Calculated properties

Calculations on RhNbO4 (rhodium niobium oxide) (I41md, no. 109) with DFT (r2SCAN) yield a calculated direct gap E_g,dir of 1.212 eV.
With DFT (PBEsol), we obtain for CuZnH3 (Pm-3m) (at 12 GPa) a cell volume per atom of 7.4 Å³/atom.
With WC, we obtain for the Fe-Cu-Ni compound Fe4CuNi2 (R-3m, no. 166) (remark: doubtful: it includes the strain energy of another functional's geometry) a formation energy per atom of 0.12 eV atom⁻¹.
With PET-OMat-S (machine-learned potential), we obtain for Sc2AlN3 (R3) a formation energy per atom of -1.60 eV atom⁻¹.
Calculations on GeSi3O8 (Immm, no. 71) with DFT (PBEsol) yield a unit-cell parameter a of 5.472 Å, a cell length b of 5.990 Å, a c of 6.038 Å, a ρ_calc of 4.780 g cm⁻³, a mean distance to the closest neighbouring atom of 1.781 Å and a shortest bond length from Ge to its first coordination sphere of 1.859 Å.
With PBE+D3(BJ), we obtain for Hf3Zr2Se10 (hafnium zirconium selenide) (P-3m1, no. 164) a minimum optical phonon frequency ω_min at the Γ point (imaginary modes negative) of 14.39 cm^-1.
With DFT (r2SCAN), we obtain for the Cs-Na compound CsNa4 (Immm, no. 71) a minimum optical phonon frequency ω_min at the Γ point (imaginary modes negative) of 45.06 cm^-1.
Calculations on Na2ZnGe (sodium zinc germanide) (Cmcm, no. 63) (under +2.4% shear between [010] and [100]) with revPBE yield an energy difference ΔE with respect to the unstrained lattice of 0.444 meV atom⁻¹ and a shear stress τ of 0.260 GPa.
Calculations on Zr4MoN5 (zirconium molybdenum nitride) (R-3m, no. 166) with DFT (PBE) (remark: doubtful) yield an average DOS within approximately ±0.2 eV of the Fermi level of 0.465 states/eV per atom.
With Tersoff (force field), we obtain for Si7C (C2/m, no. 12) (+0.75% biaxial strain parallel to (001)) a cell volume per atom of 17.3 Å³/atom.
With r²SCAN+D3(BJ)-ATM, we obtain for zinc silicon nitride (P-6m2, no. 187) a calculated band gap of 0.00 eV.
With DFT (PBE), we obtain for the Ta-Mo-In compound TaMoIn6 (P4/mmm, no. 123) (+0.5% biaxial strain parallel to (100)) a total magnetic moment per atom of 0.12 Bohr magnetons per atom.
With DFT (PBE), we obtain for BaPbSn2O6 (barium lead tin oxide) (Amm2, no. 38) a directional harmonic mean hole mass ⟨1/m_h*⟩⁻¹ of 1.415 m_0.
Calculations on InAl3As4 (indium aluminum arsenide) (P2/m, no. 10) (under 2.5 GPa) with DFT (PBEsol) yield an average DOS within approximately ±0.2 eV of the Fermi level of 0.275 states/eV per atom.
Calculations on thallium calcium chloride (Pm-3m, no. 221) (in the unit cell of CsCaCl3) with DFT (PBE) yield a Hill-averaged shear modulus G_H of 10.90 GPa, a Young's modulus (Voigt–Reuss–Hill average) of 27.77 GPa, a C11 of 45.00 GPa, a C12 of 8.27 GPa and a C44 of 7.57 GPa.
With GW (G0W0@LDA), we obtain for GaAlAs2 (gallium aluminum arsenide) (P3m1, no. 156) a calculated band gap of 1.25 eV.
With DFT-LDA, we obtain for the Zr-Tl compound Zr3Tl (Pm-3n, no. 223) an average DOS within approximately ±0.2 eV of the Fermi level of 0.955 states/eV per atom.
Calculations on the Ga-Al-Bi compound GaAl2Bi3 (P3m1, no. 156) with DFT (PBEsol) (remark: without LO-TO splitting) yield a highest-frequency Γ mode without LO–TO splitting of 291 cm^-1.
Calculations on D03 Cu3Sn (under 3 GPa) with WC yield a mean Fermi velocity ⟨v_F⟩ of 12.48 10⁵ m/s.
Calculations on Zr2TiPdSi4 (zirconium titanium palladium silicide) (Pm, no. 6) (-3.6% biaxial strain parallel to (001)) with DFT (PBE) yield a first-shell Zr bond distance (max.) of 3.200 Å and an out-of-plane strain normal to (001) of 5.447 %.
With DFT (PBE), we obtain for W2MoGeSi5 (Cm, no. 8) a formation energy per atom of -0.31 eV atom⁻¹.
With DFT (PBE), we obtain for In2GeSiO7 (Cm) a conduction-band effective mass of 0.29 m_0.
Calculations on half-Heusler ScPdSb (ε_biax = +2.25% in the (110) plane, all other strains zero) with DFT-LDA yield a calculated band gap of 0.19 eV. Experiment gives unstrained ScPdSb (F-43m) a band gap of 0.23 eV.
With DFT-LDA, we obtain for Pb2SeTe (Pmc21, no. 26) a calculated band gap of 0.00 eV. In the lab, PbSe0.5Te0.5 (alloy, Fm-3m) shows a band gap of 0.3 eV (300 K, optical gap).